PET-OMat-S (machine-learned potential) gives RbKMg2As2 in P4mm (remark: without LO-TO splitting) a highest optical phonon frequency at Γ of 282 cm⁻¹. PBEsol+D3(BJ) predicts that tetragonal rubidium silver copper sulfide (RbAg2CuS2) in #139 (remark: without LO-TO splitting) has a highest optical phonon frequency at Γ of 454 cm⁻¹. HSE06 gives cubic iron rhodium cobalt silicide (FeRhCoSi) in #216 (remark: without LO-TO splitting) a highest optical phonon frequency at Γ of 288 cm⁻¹. PBEsol predicts that rhombohedral Mg3HgS2Se2 in #160 (remark: without LO-TO splitting) has a highest optical phonon frequency at Γ of 365 cm⁻¹. PBEsol predicts that cubic intermetallic TaRhPtCu in #216 (remark: without LO-TO splitting) has a highest optical phonon frequency at Γ of 193 cm⁻¹. PBEsol gives tetragonal CsKH2I4 in #97 (at a pressure of 2 GPa) (remark: without LO-TO splitting) a highest optical phonon frequency at Γ of 984 cm⁻¹. HSE06 gives monoclinic intermetallic TaTiMo2 in #12 (remark: without LO-TO splitting) a highest optical phonon frequency at Γ of 260 cm⁻¹. PBEsol predicts that cubic zirconium platinum silicide (ZrPtSi) in #216 (remark: without LO-TO splitting) has a highest optical phonon frequency at Γ of 265 cm⁻¹. r2SCAN gives orthorhombic potassium lithium bismuth antimonide (K2Li4BiSb) in #25 (remark: without LO-TO splitting) a highest optical phonon frequency at Γ of 392 cm⁻¹. r2SCAN predicts that monoclinic strontium molybdenum oxide (SrMoO4) in #15 (remark: doubtful: two programs disagree under PBEsol; without LO-TO splitting) has a highest optical phonon frequency at Γ of 886 cm⁻¹. In experiments on SrMoO4 (I41/a), the highest zone-centre phonon is 886 cm⁻¹ (powder, FT-Raman). PBEsol predicts that NbRh in P2/m (at 3 GPa) (remark: without LO-TO splitting) has a highest optical phonon frequency at Γ of 221 cm⁻¹. r2SCAN+rVV10 gives monoclinic AlBN2 in #6 (remark: without LO-TO splitting) a highest optical phonon frequency at Γ of 1420 cm⁻¹. PBEsol gives monoclinic Sn6S5Te in #12 (remark: without LO-TO splitting) a highest optical phonon frequency at Γ of 198 cm⁻¹. HISS predicts that tetragonal ordered Sn0.6Si0.4 in #141 (remark: without LO-TO splitting) has a highest optical phonon frequency at Γ of 415 cm⁻¹. PET-OMat-S (machine-learned potential) gives rhombohedral ordered In0.2Ga0.8As in #160 (remark: without LO-TO splitting) a highest optical phonon frequency at Γ of 255 cm⁻¹. PBEsol gives rhombohedral Mg6ZnSe3Te4 in #160 (remark: without LO-TO splitting) a highest optical phonon frequency at Γ of 314 cm⁻¹. rVV10 predicts that rhombohedral Ca2TeI2 in #166 (remark: without LO-TO splitting) has a highest optical phonon frequency at Γ of 219 cm⁻¹. HSE06 gives MgZnInSn in P3m1 (remark: without LO-TO splitting) a highest optical phonon frequency at Γ of 199 cm⁻¹. PET-MAD-S 1.6 (machine-learned potential) predicts that orthorhombic ordered Sn0.5Si0.125Ge0.375 in #25 (sheared by +6.75% between the [001] and [100] axes) (remark: without LO-TO splitting) has a highest optical phonon frequency at Γ of 349 cm⁻¹. PET-OMat-S (machine-learned potential) predicts that tetragonal intermetallic Ti2AgZn in #139 (remark: without LO-TO splitting) has a highest optical phonon frequency at Γ of 215 cm⁻¹. PBEsol predicts that tetragonal intermetallic NiCo2Pd in #99 (remark: without LO-TO splitting) has a highest optical phonon frequency at Γ of 275 cm⁻¹. CHGNet 0.3.0 (machine-learned potential) predicts that rhombohedral ordered PbSe0.5Te0.5 in #166 (-3% equibiaxial strain in (0001)) (remark: without LO-TO splitting) has a highest optical phonon frequency at Γ of 108 cm⁻¹. LC-ωPBE gives tetragonal Ga4PAs2Sb in #82 (remark: without LO-TO splitting) a highest optical phonon frequency at Γ of 379 cm⁻¹. PET-OMat-S (machine-learned potential) predicts that tetragonal intermetallic CaHfPt2Sn in #119 (in the unit cell of CaTiPt2Sn) (remark: without LO-TO splitting) has a highest optical phonon frequency at Γ of 196 cm⁻¹.